Calculated properties

MnFe3Pd2Pt2 (P4mm), -1.2% strain applied along the [001] axis by GGA-PBE -> mean transverse strain ε_trans 0.450 %
hexagonal Na3Bi (P63/mmc) by optB88-vdW -> atomic volume 31 Å³ per atom
AlBi2FeO6 (R3) by PET-OMat-S (machine-learned potential) -> compression modulus 116 GPa
rock-salt GaN (Fm-3m), +1.6% uniaxial strain along [111] by r²SCAN -> atomic volume 10 Å³ per atom; vs expt.: unstrained GaN (P63mc): volume 11.52 Å³/atom (diffraction)